First-principles data

Q: What does PBE give for Hf substituting for Na in NaFeAs (P4/nmm) (1 in 8)?
A: The mean density of states in a window of roughly ±0.4 eV centred on E_F is 0.675 states/eV per atom, the net magnetic moment of the simulation cell (spin only) is 0.000 μB and the maximum local spin moment is 1.918 μB.

Q: What does vdW-DF2 give for the (100) facet of Al₂NiTa (I4̄m2) (film thickness 7.6 Å) (remark: doubtful: it includes the strain energy of another functional's geometry)?
A: The surface energy γ is 1.58 J/m².

As measured, bulk SnO2 (P42/mnm) has a band gap of 3.6 eV (300 K, optical).
Task: estimate the PBEsol result for the (100) facet of rutile tin(IV) oxide (film thickness 9.7 Å).
Answer: calculated energy band gap 1.41 eV

Task: estimate the LDA result for Br₂ClF₇Na₈Tl₂ (Pm) (remark: doubtful: it includes the strain energy of another functional's geometry).
Answer: ΔH_mix relative to Na₄TlCl₄Br (R3̄m) and Na₄TlF₄Br (R3̄m) 12.15 meV/atom

Task: estimate the AM05 result for In3PSb2 (Pmm2) (remark: doubtful: it includes the strain energy of another functional's geometry).
Answer: formation energy per atom -0.10 eV atom⁻¹

Q: What does GFN1-xTB (tight binding) give for a neutral Ge vacancy (site 7 of 10) in SnGe10Si (Pm) (24-atom cell)?
A: The mean density of states in a window of roughly ±0.4 eV centred on E_F is 0.301 states/eV per atom.

In the lab, NiSiTi (Pnma) shows a volume of 13.19 Å³/atom (diffraction).
Q: What does MACE-MPA-0 (machine-learned potential) give for NiSiTi (P6̄2m) (remark: doubtful: it relaxed to a cell whose proportions differ from the given one's by over 8%)?
A: The V/N is 13.2 Å³/atom.

Q: What does vdW-DF2 give for a free-standing 2D crystal of InSbTe₃ (R3m) (number of layers: 2) (remark: doubtful)?
A: The conduction band minimum below the vacuum level is 5.25 eV.

Q: What does EAM (force field) give for AgAu₂Pd₂Pt (Amm2)?
A: The V/N is 15.8 Å³/atom.

Q: What does LDA give for Sn2SiGeO8 (Immm) (remark: doubtful: it includes the strain energy of another functional's geometry)?
A: The ΔH_mix relative to SnGeO₄ (Cmmm) and SnSiO₄ (Cmmm) is 3.184 meV/atom.

Task: estimate the WC result for a neutral lutetium-site vacancy in CuLuS₃Sr (Cmcm) (relative to the pure elements, supercell of 36 atoms) (remark: doubtful: it includes the strain energy of another functional's geometry).
Answer: defect formation energy 7.73 eV

Task: estimate the LDA result for a free-standing 2D crystal of Mo₂S₄Se₂W (Cm) (1-layer slab).
Answer: calculated energy band gap 1.71 eV